Simulation summary

## Mn$_2$NbS$_6$ (R$\bar{3}$, No. 148)
r²SCAN+rVV10 results
cell volume per atom: 18.6 Å³ per atom

## NdBiOS$_2$ (P4/nmm, No. 129), (001) surface
r²SCAN+rVV10 results
remark: 4f levels left out
ionization potential: 5.22 eV

## MgTe (F-43m)
r2SCAN results
cell volume per atom: 33.8 Å³ per atom
experiment: MgTe (P63mc): volume 33.00 Å³/atom (diffraction)

## SrCrF$_4$ (I4/mcm, No. 140)
r²SCAN+U results
crystal density: 4.07 g/cm3
formation energy ΔE$_{cp}$ relative to the most competing phases: -6 meV/atom
experiment: SrCrF4 (I-4c2): density 4.07 g/cm³ (X-ray density, X-ray diffraction)

## La$_3$Co$_4$Si$_4$ (I$\bar{4}$3m, No. 217), (110) surface
r2SCAN results
surface formation energy: 1.50 J/m2

## Ti$_2$S (Pnnm, No. 58), P in an interstitial position
r2SCAN results
partial atomic volume of a single added P atom: 21.9 Å^3
difference in total cell magnetic moment (with minus without one interstitial P atom): 0.55 μB

## NdScSb (I4/mmm, No. 139)
r²SCAN+rVV10 results
ΔH$_f$: -1.04 eV/atom

## MgFe$_2$O(PO$_4$)$_2$ (Pnma, No. 62), neutral O-site vacancy, at the O-rich extreme
r²SCAN+U results
formation enthalpy: 3.11 eV